Computed values

| formula | symmetry | system | method | result | measured |
|---|---|---|---|---|---|
| TiF2Br2 | No. 65 | -0.8% biaxial strain in the (010) plane | PBE+D3(BJ) | energy relative to the unstrained structure 1.773 meV per atom; mean in-plane stress σ∥ (positive = tensile) -1.262 GPa | - |
| Sb4Se3Te3 | - | ultrathin sheet | DFT (PBEsol) | ionisation energy 5.2 eV | - |
| Sn2SSe | R-3m | - | CHGNet 0.3.0 (machine-learned potential) | average volume per atom 26 Å3/atom | - |
| SnGe7Si4 | No. 156 | +1% biaxial strain in the (0001) plane | GFN1-xTB (tight binding) | theoretical energy band gap 0.0 eV | - |
| scandium indium nitride (Sc3In2N5) | No. 12 | +1% uniaxial strain along [001] | DFT (PBEsol) | a 10.66 angstrom; length of lattice vector b 3.215 angstrom; lattice parameter c 7.912 angstrom; ρ_calc 6.099 g/cm³; average nearest-neighbor distance 2.239 angstrom; d_min(Sc–first shell) 2.206 angstrom | - |
| Pd2NiPtGe4 | Pm | - | DFT-LDA | theoretical energy band gap 0.0 eV | - |
| CdSeO4 | No. 63 | - | HSE06@PBE | theoretical energy band gap 3.5 eV | - |
| B2 ZrRu | No. 221 | - | DFT (PBE) | c44 68.95 GPa; Poisson's ratio from the Hill-averaged bulk and shear moduli 0.305; polycrystalline longitudinal elastic wave velocity vl 5.761 km/s; shear sound speed (polycrystalline) 3.050 km/s; ΘD (elastic) 390.6 K | - |
| cubic GeTiO3 | - | - | DFT-LDA | theoretical minimum vertical band gap 2.041 eV | - |
| molybdenum ruthenium nitride (MoRuN2) | No. 156 | at 20 GPa | r2SCAN meta-GGA | average volume per atom 10 Å3/atom | - |
| Ta2Nb2WP5 | R-3m | - | DFT (PBEsol) | enthalpy of formation -0.4 eV per atom | - |
| cooperite (PtS) | - | - | DFT (PBE) | average volume per atom 19 Å3/atom | volume = 18.36 Å³/atom (diffraction) |